Computed values

Calculations on InAlPAs in Pmm2 (under 1 GPa pressure) with PBE+D3 yield a calculated electronic band gap of 0.99 eV.

With HSE06@PBE, we obtain for GaAl2N3 in Pm (+1% uniaxial strain along [010], other dimensions held) a calculated electronic band gap of 4.24 eV. Experiment gives GaAl2N3 (alloy, P63mc) a band gap of 4.87 eV (film, optical transmittance and reflectance).

With DFT (PBE), we obtain for Ga₂AlP₂Sb in Imm2 a calculated electronic band gap of 0.68 eV.

With RPBE, we obtain for PbSnO2 in P4mm a calculated electronic band gap of 0.70 eV.

Calculations on YScInAlO₆ in R3 (+3% uniaxial deformation along [1-100], cell otherwise fixed) with HSE06 hybrid DFT yield a calculated electronic band gap of 4.96 eV.

With PBE0, we obtain for Cu₃VSe₄ in P-43m a calculated electronic band gap of 2.51 eV.

With rev-vdW-DF2, we obtain for PtNi₃Al₄ in Cmmm (under +4.5% shear between [001] and [010]) a calculated electronic band gap of 0.00 eV.

With r2SCAN meta-GGA, we obtain for VNbAs₂Cl₂ in P2/m (+2% isotropic strain within the (010) plane) a calculated electronic band gap of 0.00 eV.

With DFT (PBE), we obtain for CePtSi2 in Cmcm a calculated electronic band gap of 0.00 eV. As measured, it has a band gap of 0 eV (a metal, no gap).

With PBE0, we obtain for Cu2GaAlO4 in C2/m a calculated electronic band gap of 3.49 eV. Experiment gives CuAl0.5Ga0.5O2 (alloy, R-3m) a band gap of 2.84 eV (optical absorption).

Calculations on antifluorite Li2Te in Fm-3m with DFT (PBEsol) yield a calculated electronic band gap of 2.31 eV.

With DFT-LDA, we obtain for 1T-SnSe₂ (remark: doubtful: the gap is so narrow that the bands may be crossed or inverted) a calculated electronic band gap of 0.12 eV. In experiments on it, the band gap is 1.0 eV (CdI2 type (C6), indirect).